Simulation summary

W2NiPt [#47]
functional: PBEsol
lowest zone-centre optic mode frequency (negative when imaginary): 89.16 cm^-1
EPC constant λ: 0.427
electron mean free path at 300 K: 6.897 nm

Ti2Ga [#63]
functional: r2SCAN
heat of formation: -0.40 eV per atom
observed: Ti2Ga (P63/mmc): formation enthalpy = -117 kJ/mol, or -0.404 eV per atom (give or take 0.015, by high-temperature direct synthesis calorimetry)

2H-molybdenum(IV) telluride
functional: rev-vdW-DF2
theoretical electronic band gap: 0.65 eV
observed: band gap = 1.0 eV (2H, indirect, bulk)

TiIn3 [#139]
functional: r²SCAN+rVV10
DOS near E_F (about ±0.2 eV): 0.479 states/eV per atom
⟨v_F⟩: 4.811 10⁵ m/s

MgCd2Zn2O5 [#44]
functional: r2SCAN
CBM effective mass: 0.19 m_0

SrLaNi2N2 [P-4m2]
functional: PBEsol
compression modulus: 117 GPa

MgHfO3 [R3c]
functional: r2SCAN
average volume per atom: 11.2 Å³ per atom

ordered Ga0.6In0.4Bi [#119]
functional: HSE06
theoretical electronic band gap: 0.00 eV